vdW-DF3-opt2 run on SnPbSe2 (Amm2, #38) finished: volume = 27.5 Å³/atom
r²SCAN run on ZrCdO3 (R-3, #148) finished: volume = 13.3 Å³/atom
r²SCAN run on BaPbSi3O9 (P-6c2) finished: volume = 14.5 Å³/atom
r²SCAN run on Zr3PbO8 (I-42m, #121) finished: volume = 11.7 Å³/atom
r²SCAN+rVV10 run on Zn5Te4S (Imm2) finished: volume = 26.2 Å³/atom
r²SCAN+U run on Fe16NaGe7O32 (R3m, #160) finished: volume = 10.9 Å³/atom
r²SCAN run on CaTi2MoN4 (P63/mmc) finished: volume = 10.5 Å³/atom
r²SCAN run on Be7Co4V3Si (Fm-3m, #225) finished: volume = 9.7 Å³/atom
r²SCAN run on AlCu3Ho3Si2 (Amm2, #38) finished: volume = 17.8 Å³/atom
r²SCAN+rVV10 run on BaIr4As12 (Im-3) finished: volume = 18.8 Å³/atom
r²SCAN+D4 run on Al4LiFrSb2Te4 (I-4m2, #119) finished: volume = 32.1 Å³/atom
HSE06+D3 run on K2BaOTe (Imma) finished: volume = 28.4 Å³/atom
r²SCAN run on Cu3Cd2Al3Te6Se2 (P2) finished: volume = 27.7 Å³/atom
r²SCAN run on Mn2CoNiGe2 (P21/m) finished: volume = 13.3 Å³/atom
r²SCAN run on Li2AlNbO4 (P63/mmc) finished: volume = 8.8 Å³/atom
r²SCAN+rVV10 run on CrTe2 (P-3m1, #164) finished: volume = 25.9 Å³/atom
r²SCAN run on MgCu2Te2 (P-3m1, #164) finished: volume = 21.8 Å³/atom
r²SCAN+rVV10 run on NpTe3 (P2_1/m, #11) finished: volume = 33.7 Å³/atom
r²SCAN run on Zr2Hf2Hg2N3 (P-3m1, #164) finished: volume = 15.1 Å³/atom
r²SCAN run on orthorhombic NbAgO3 (Pbcm, #57) finished: volume = 12.2 Å³/atom; vs experiment: volume = 12.15 Å³/atom (292 K, diffraction)
r²SCAN+rVV10 run on SnTa3CsSb4 (P6/mmm, #191) finished: volume = 29.4 Å³/atom
r²SCAN run on Co2Ir3Zn3 (P-6m2) finished: volume = 13.3 Å³/atom
r²SCAN run on InBiBa2O6 (C2/m, #12) finished: volume = 15.2 Å³/atom
r²SCAN+rVV10 run on SnBaTe2 (R-3m, #166) finished: volume = 37.6 Å³/atom
r²SCAN run on SnZnHgCuLi3SiS8 (P2, #3) finished: volume = 20.7 Å³/atom
r²SCAN run on Eu3ClF6 (P6_3/m, #176) finished: volume = 16.4 Å³/atom
r²SCAN-L run on C40 NbGe2 finished: volume = 16.3 Å³/atom
r²SCAN+U run on Ti5Cu2O11 (P-1, #2) finished: volume = 13.0 Å³/atom
r²SCAN run on HgMgSi2O6 (C2/c, #15) finished: volume = 11.5 Å³/atom
HSE06 run on RbCa2Mo2O8(OH)·H2O (Cm, #8) finished: volume = 14.8 Å³/atom
r²SCAN+rVV10 run on V2O5 (Fdd2, #43) finished: volume = 16.0 Å³/atom; vs experiment: V2O5 (Pmmn): volume = 12.91 Å³/atom (diffraction)
r²SCAN+rVV10 run on CaNiN (P42/mmc) finished: volume = 14.4 Å³/atom; vs experiment: volume = 14.98 Å³/atom (diffraction)